DFT results

Task: estimate the DFT (PBEsol) result for low cristobalite (silicon dioxide) (+1.5% biaxial strain in the (001) plane, other dimensions held).
Answer: mean electronic relative permittivity 2.218, long-wavelength refractive index (mean over directions) 1.489 and birefringence (extraordinary less ordinary index) -0.008
Measurements on unstrained SiO2 (P41212) find an electronic permittivity of 2.2 (along c). Measurements on unstrained SiO2 (low-cristobalite, P41212) find a refractive index of 1.484 (at 589 nm, 298 K, synthetic, mean index, white light, immersion). Measurements on unstrained SiO2 (β-cristobalite (low), P41212) find a size of the birefringence of 0.003 (at 589 nm).

Task: estimate the DFT (PBE) result for HfZrO4 [I41/a] (+1.5% uniaxial strain along [001]).
Answer: energy relative to the unstrained cell 1.770 meV/atom and uniaxial stress, positive in tension 3.498 GPa

Task: estimate the Tersoff (force field) result for Ge13Si [R3m, No. 160] (+3% biaxial strain in the (10-10) plane, other dimensions held).
Answer: energy relative to the unstrained cell 22.89 meV/atom and mean in-plane stress, positive in tension 5.096 GPa

Task: estimate the DFT (PBEsol) result for Si2CGe [P3m1].
Answer: lattice constant a 3.439 Å, lattice constant c 11.77 Å, density 3.880 g/cm³ and mean distance to the nearest neighbour 2.057 Å

Q: What does HSE06@PBE give for HfZrSnS6 [P3m1, No. 156]?
A: The computed band gap is 1.75 eV.

Q: What does DFT (PBE) give for TaBiV2O10 [Pm] (on the lattice of TaNbV2O10)?
A: The hole mass (harmonic mean over directions) is 2.140 m_e.

Q: What does r²SCAN+D3(BJ) give for SiWO5 [I4mm] (remark: doubtful)?
A: The mean electron effective mass is 1.12 m_e.

Q: What does DFT (PBEsol) give for Ba2Zr6BCl17 [I4/m, No. 87] (+2.4% biaxial strain in the (110) plane)?
A: The mean electron effective mass is 1.62 m_e.